Calculated properties

Task: estimate the r2SCAN+rVV10 result for C5H16ClN2O4PPd (P-1).
Answer: shortest H–O bond length 0.97 Å, shortest N–H bond length 1.02 Å, shortest H–C bond length 1.09 Å, shortest N–C bond length 1.48 Å, shortest P–O bond length 1.50 Å and shortest N–Pd bond length 2.00 Å

Q: What does r²SCAN give for Ce2NpHfN6 (P21/c)?
A: The average Bader charge of Ce is 2.08 e, the average Bader charge of Np is 2.35 e, the average Bader charge of Hf is 2.43 e and the average Bader charge of N is -1.49 e.

Task: estimate the r²SCAN result for Cr3Pd12Zn (P4/mmm).
Answer: electric field gradient Vzz at Zn 0.24 ×10²¹ V/m², electric field gradient asymmetry η at the zinc nucleus 0.00, absolute value of the nuclear quadrupole coupling constant of zinc 0.707 MHz and Zn NQR frequency ν_NQR (highest line) 0.212 MHz

Q: What does r2SCAN+rVV10 give for SnPuKTe3 (P21/m)?
A: The average Bader charge of K is 0.81 e, the average Bader charge of Pu is 1.59 e, the average Bader charge of Sn is 0.47 e and the average Bader charge of Te is -0.96 e.

Task: estimate the r²SCAN result for Mo2Ti4C3As3 (C2/c).
Answer: heat of formation -0.80 eV per atom

Q: What does r²SCAN give for LaInGa (P3m1)?
A: The elastic stiffness constant C11 is 138 GPa, the elastic stiffness constant C12 is 36.9 GPa, the elastic stiffness constant C13 is 33.1 GPa, the elastic stiffness constant C33 is 80.9 GPa, the elastic stiffness constant C44 is 46.5 GPa and the elastic stiffness constant C14 is -10.2 GPa.

Task: estimate the r2SCAN+rVV10 result for Bi2Sn3In4 (C2/m).
Answer: shortest In–Sn bond length 2.97 Å, shortest In–In bond length 3.01 Å and shortest Sn–Bi bond length 3.13 Å

Task: estimate the r²SCAN result for AgMg5Ca6 (Cmmm).
Answer: Bader volume averaged over Ca sites 17.8 Å^3, Bader volume averaged over Mg sites 42.0 Å^3 and Bader volume averaged over Ag sites 44.9 Å^3

Q: What does r²SCAN give for Ca2InTaO6 (C2/m)?
A: The electric field gradient Vzz at Ca is -2.92 ×10²¹ V/m², the electric field gradient asymmetry η at the calcium nucleus is 0.52, the absolute value of the nuclear quadrupole coupling constant of calcium is 2.89 MHz, the Ca NQR frequency ν_NQR (highest line) is 0.601 MHz, the electric field gradient Vzz at In is -3.03 ×10²¹ V/m² and the electric field gradient asymmetry η at the indium nucleus is 0.98.

Task: estimate the HSE06 result for BaTeS2O8 (C2/m).
Answer: calculated energy band gap 3.46 eV

Q: What does r²SCAN give for PdNaPS4 (I4/mcm)?
A: The elastic stiffness constant C11 is 23.6 GPa, the elastic stiffness constant C12 is 14.0 GPa, the elastic stiffness constant C13 is 9.9 GPa, the elastic stiffness constant C33 is 142 GPa, the elastic stiffness constant C44 is 10.4 GPa and the elastic stiffness constant C66 is 12.1 GPa.

When C6H12BNO6 (C2221) is measured, the volume is 9.17 Å³/atom (293 K, diffraction).
Q: What does r2SCAN+rVV10 give for C6H12BNO6 (C2221)?
A: The volume is 8.6 Å³/atom.

Q: What does r²SCAN give for Rh4NiFe3 (Pmmm)?
A: The calculated energy band gap is 0.00 eV.

Q: What does r2SCAN+rVV10 shifted to the HSE06 gap give for In2NaKBr8 (I-4m2)?
A: The RI (long-wavelength limit) is 1.74, the optical permittivity ε_opt is 3.04, the RI at 589 nm is 1.79, the Δn (long-wavelength limit) is 0.089, the Δn at 589 nm is 0.105 and the Abbe no. is 23.

Q: What does r2SCAN+rVV10 give for C16H16N4O3 (P-1)?
A: The energy separation between the two highest valence bands is 0.12 eV.

Q: What does r2SCAN+rVV10 give for C5H8LiNO4 (P212121)?
A: The occupation n_2p per C atom is 2.5, the C 2p-band center vs. VBM (occupied states) is -4.89 eV, the occupation n_2p per O atom is 4.8, the O 2p-band center vs. VBM (occupied states) is -3.05 eV, the occupation n_2p per N atom is 3.7 and the N 2p-band center vs. VBM (occupied states) is -4.98 eV.

Q: What does r2SCAN+rVV10 give for Ag3CsBr6 (P1)?
A: The Drude plasma energy ħΩ_p is 0.53 eV, the r.m.s. Fermi speed is 1.93 ×10⁵ m/s, the product of electrical resistivity ρ and carrier mean free path λ is 382 ×10⁻¹⁶ Ω m², the minimum plasma frequency is 0.28 eV, the largest principal value of ωp is 0.76 eV and the ρλ product along the best axis is 218 ×10⁻¹⁶ Ω m².

Task: estimate the r2SCAN+U result for SrV6O11 (Cc).
Answer: average Bader charge of Sr 1.66 e, average Bader charge of V 2.03 e and average Bader charge of O -1.26 e

Q: What does r²SCAN give for Ag4Gd4Rb2S9 (C2/m)?
A: The electric field gradient Vzz at Rb is -2.15 ×10²¹ V/m², the electric field gradient asymmetry η at the rubidium nucleus is 0.51, the absolute value of the nuclear quadrupole coupling constant of rubidium is 6.95 MHz and the Rb NQR frequency ν_NQR (highest line) is 3.62 MHz.

Q: What does r²SCAN give for PtNiMnNb (Pmmm)?
A: The incompressibility is 193 GPa.

Q: What does r²SCAN give for GaAgBa2 (P21/m)?
A: The shear modulus of elasticity is 9.4 GPa, the modulus of elasticity is 25.0 GPa, the Poisson's ratio σ is 0.33, the calculated density is 5.27 g cm⁻³, the modulus of hydrostatic compression is 25.0 GPa and the elastic anisotropy index Aᵁ is 0.87.

Q: What does r2SCAN+U give for Ca3Ge3Mo2O12 (Ia-3d)?
A: The separation of the two highest valence bands in the VBM spin channel is 0.00 eV.

Task: estimate the r²SCAN result for La3Rh2Cu2Ge4 (Immm).
Answer: imaginary part of the dielectric constant due to interband transitions at 0.5 eV 43, imaginary part of the dielectric constant due to interband transitions at 0.75 eV 27, imaginary part of the dielectric constant due to interband transitions at 1 eV 30, imaginary part of the dielectric constant due to interband transitions at 1.25 eV 19, imaginary part of the dielectric constant due to interband transitions at 1.5 eV 17 and imaginary part of the dielectric constant due to interband transitions at 2 eV 14

Q: What does r2SCAN+U give for VLi2O2F2 (Cm)?
A: The volume is 9.8 Å³/atom.